Calculated properties

AgZn2GaSe4 (I-4, no. 82) was studied in r2SCANh, where its low-frequency dielectric constant equals 9.6.

Ba2Bi2O2Te3 (C2/m) was studied in r2SCANh, where its calculated band gap Eg equals 1.85 eV.

Hf6Co16Ge7 (Fm-3m, no. 225) was studied in r2SCAN, where its plasma frequency anisotropy ωp,mid/ωp,max along the principal axes equals 1, its fraction of incident solar radiation absorbed by a flat surface equals 42 %, its visible light transmittance of a film 10 nm thick equals 19 %, its Q_LSP (−ε′/ε″) at 633 nm equals 0.00, its optical reflectivity at a wavelength of 633 nm equals 57 % and its absolute reflectance anisotropy between polarizations at 633 nm equals 0 points.

Within DD-RSH-CAM with spin-orbit coupling, TlAlF4 (P4/mmm, no. 123) is found to have a calculated DD-RSH-CAM minimum direct gap minus fundamental gap of 0.09 eV.

Within r2SCANh, Zn2Ge3O8 (P4332, no. 212) is found to have a total magnetic moment per atom of 0.00 μ_B/atom.

Sr5P8 (C2/m, no. 12) was studied in r2SCAN+rVV10, where its ΔEf equals -1.07 eV/atom.

BeIn2S4 (I-42m, no. 121) was studied in HSE06, where its calculated smallest direct gap equals 2.79 eV.

SmMoO4Cl(010) (C2/m, no. 12) was studied in r2SCAN, where its specific surface energy equals 0.41 J/m².

B2 RuAl (Pm-3m, no. 221) was studied in r2SCAN, with independent particles, where its film k at 193 nm equals 0.81, its film refractive index at 193 nm equals 2.34 and its thickness giving an optical density (OD) of 3 at a wavelength of 193 nm equals 129 nm.

BaMg3Zn2 (P6/mmm) was studied in phonons alone in r2SCAN, at 300 K, where its electron mean free path λ at 300 K (r2SCAN, with any SOC correction) equals 6.1 nm and its resistivity due to phonon scattering at 300 K, calculated with the r2SCAN functional and any correction for spin-orbit interaction equals 43.11 μΩ·cm.

Ca2Rh3Sb (R-3m) was studied in r2SCAN, where its bulk modulus equals 118 GPa.

When K6Ti2O7 (P21/c) is measured, the volume is 19.16 Å³/atom (diffraction). Within HSE06, K6Ti2O7 (P21/c, no. 14) is found to have a V/N of 19.4 Å3/atom.